Computed values

MS2 predicts that CsCl-type MgPd (Pm-3m) (+2% biaxial strain in the (001) plane) (remark: doubtful) has an average Fermi velocity of 7.379 10⁵ m/s and an elastic strain energy of -6.490 meV/atom.

GW (G₀W₀@PBEsol) gives rock-salt barium selenide (Fm3̄m) a calculated band gap of 3.06 eV. Experimentally, it has a band gap of 3.42 eV (NaCl type, single crystal, 2 K, indirect, X conduction band to Gamma valence band).

PBE predicts that bcc chromium has an atomic volume of 11.6 A^3/atom. Experiment gives it a volume of 11.99 Å³/atom (diffraction).

PBEsol gives gallium aluminum arsenide (Ga₂AlAs₃) (I4̄m2) a calculated minimum vertical band gap of 0.828 eV.

MEAM (force field) gives wurtzite AlN (P63mc) (-1.2% uniaxial strain along [1-100]) an atomic volume of 10.4 A^3/atom. In experiments on unstrained AlN (P63mc), the volume is 10.43 Å³/atom (diffraction).

PBEsol predicts that YPtSb (F-43m) has an atomic volume of 23.2 A^3/atom. Experimentally, it has a volume of 23.05 Å³/atom (diffraction).

PBE predicts that hafnium ruthenium palladium silicide (HfRuPdSi₂) (I4̄m2) (lattice fixed to that of HfRuNiSi₂) has a density of states within about 0.2 eV of the Fermi energy of 0.371 states/eV per atom.

non-SCC DFTB (tight binding) predicts that w-BN (P63mc) (-2% biaxial strain in the (10-10) plane) has an elastic strain energy of 12.39 meV/atom and an average in-plane stress (σxx + σyy)/2 (tensile > 0) of -16.46 GPa.

PBEsol gives the Ti-Ru compound TiRu (Pm3̄m) (lattice fixed to that of HfRu) a Debye temperature ΘD from the average sound velocity of 400.0 K.

PBEsol gives HfTi3N4 (P4/mmm) a density of states within about 0.2 eV of the Fermi energy of 0.404 states/eV per atom.

PBEsol predicts that matlockite-type SrFBr (P4/nmm) has an atomic volume of 21.3 A^3/atom.

GW (G₀W₀@PBE) gives zincite (zinc oxide) a calculated band gap of 1.84 eV. When ZnO (P63mc) is measured, the band gap is 3.2 eV (bulk).

r2SCAN predicts that AlB2-type titanium diboride has an atomic volume of 8.5 A^3/atom. When TiB2 (P6/mmm) is measured, the volume is 8.55 Å³/atom (diffraction).

PBEsol predicts that scandium gallium nitride (ScGaN₂) (R3̄m) (ε_biax = +0.5% in the (0001) plane) has a unit cell dimension a of 3.121 Å, a c-axis length of 14.72 Å, a crystal density of 5.727 g/cc, an average distance from each atom to its closest neighbor of 2.168 Å, a shortest N–X distance (X in the first shell) of 2.156 Å and a longest N–neighbour distance in the first coordination sphere of 2.204 Å.

r2SCAN gives NbPt (P63/mmc) (on the lattice of NbCu) a resistivity–mean free path product in the basal plane of 8.998 10⁻¹⁶ Ω m² and a product of resistivity and electron mean free path along the c direction of 7.686 10⁻¹⁶ Ω m².

PBEsol+D3(BJ) gives Li3As (P63/mmc) (+1% uniaxial strain along [0001]) an elastic strain energy of 0.369 meV/atom and a uniaxial stress (tension positive) of 1.085 GPa.